DFT results

With PET-OMAD-S (machine-learned potential), we obtain for TaNb3Au2 [Amm2] a volume of 17.2 Å³/atom.
With PET-OMAD-S (machine-learned potential), we obtain for Cu$_{2}$CdSnS$_{2}$Se$_{2}$ [C2] (biaxially strained by +0.75% in the (001) plane) a volume of 22.4 Å³/atom.
With DFT (r2SCAN), we obtain for Sc$_{3}$As$_{2}$ [R$\bar{3}$m] a volume of 22.8 Å³/atom. In the lab, Sc3As2 (Pnma) shows a volume of 20.49 Å³/atom (diffraction).
With DFT (LDA), we obtain for BiLaO₆Sc₂ [#146] a volume of 13.0 Å³/atom.